stannite Cu2CdSiTe4 (space group I-42m), -1.2% biaxial strain in the (110) plane; HSE06; lattice constant a 6.151 Å; lattice constant c 11.76 Å; density 5.808 g/cm³; mean distance to the nearest neighbour 2.577 Å; shortest distance from Cd to its first shell of neighbours 2.827 Å; longest distance from Cd to its first shell of neighbours 2.845 Å [lab value: unstrained Cu2CdSiTe4 (stannite, I-42m): density 5.86 g/cm³ (300 K, X-ray); unstrained Cu2CdSiTe4 (tetragonal, I-42m): a = 6.073 Å]
Cu5Zn2Ga (space group I4/mmm), uniaxial strain ∥ [110]: +3.6%; r²SCAN; lattice constant a 3.878 Å; lattice constant c 13.19 Å; density 8.677 g/cm³; mean distance to the nearest neighbour 2.533 Å; shortest distance from Zn to its first shell of neighbours 2.533 Å; longest distance from Zn to its first shell of neighbours 2.763 Å
Sr2UCdO6 (space group Fm-3m); PBEsol; lattice constant a 8.511 Å; density 6.698 g/cm³; mean distance to the nearest neighbour 2.259 Å
Ca3SnF2 (space group Cmcm), at 1 gigapascals; HSE06; lattice constant a 8.961 Å; lattice constant b 11.55 Å; lattice constant c 5.256 Å; density 3.380 g/cm³; mean distance to the nearest neighbour 2.453 Å; shortest distance from Sn to its first shell of neighbours 3.317 Å
Al8PAs3Sb4 (space group C2); r²SCAN; lattice constant a 8.354 Å; lattice constant b 11.75 Å; lattice constant c 8.359 Å; density 3.881 g/cm³; mean distance to the nearest neighbour 2.495 Å; β of the conventional cell 90.00 °
Ba2SnTe3 (space group C2/c), at 4.5 gigapascals; HSE06; lattice constant a 14.81 Å; lattice constant b 6.649 Å; lattice constant c 9.283 Å; density 5.937 g/cm³; mean distance to the nearest neighbour 3.166 Å; shortest distance from Sn to its first shell of neighbours 2.992 Å
MnF2 (space group P4/nbm); PBEsol; lattice constant a 5.174 Å; lattice constant c 5.168 Å; density 4.462 g/cm³; mean distance to the nearest neighbour 2.093 Å [lab value: MnF2 (P42/mnm): density 3.891 g/cm³ (298 K)]
ordered GaSe0.75S0.25 (space group P63mc), uniaxial strain ∥ [1-100]: -1.2%; r2SCAN+D3(BJ); lattice constant a 3.681 Å; density 4.827 g/cm³; mean distance to the nearest neighbour 2.413 Å; shortest distance from Se to its first shell of neighbours 2.434 Å; longest distance from Se to its first shell of neighbours 2.442 Å; mean transverse strain 0.230 %
Sc3UCo6Ge2 (space group P3m1), (0001)-plane biaxial strain: +3%; r²SCAN; lattice constant a 5.199 Å; lattice constant c 7.402 Å; density 8.354 g/cm³; mean distance to the nearest neighbour 2.484 Å; shortest distance from Co to its first shell of neighbours 2.371 Å; longest distance from Co to its first shell of neighbours 3.005 Å
SiBr4 (space group I-43m), at 0.5 gigapascals; HSE06+D3; lattice constant a 7.279 Å; density 2.994 g/cm³; mean distance to the nearest neighbour 2.185 Å; shortest distance from Si to its first shell of neighbours 2.185 Å; longest distance from Si to its first shell of neighbours 2.185 Å [lab value: SiBr4 (phase not stated) at ambient pressure: density 3.292 g/cm³ (202 K)]
Hg3Zn4Te7 (space group R3m), R3m ordering, 43% unlike pairs; r²SCAN; lattice constant a 4.458 Å; lattice constant c 76.75 Å; density 6.623 g/cm³; mean distance to the nearest neighbour 2.689 Å
CdP2 (space group Pna21); HSE06; lattice constant a 9.940 Å; lattice constant b 5.438 Å; lattice constant c 5.200 Å; density 4.120 g/cm³; mean distance to the nearest neighbour 2.297 Å; shortest distance from Cd to its first shell of neighbours 2.562 Å [lab value: a = 9.9, b = 5.408, c = 5.171 Å (diffraction, on the paper's own axes), density 4.19 g/cm³ (α, single crystal, directly measured density)]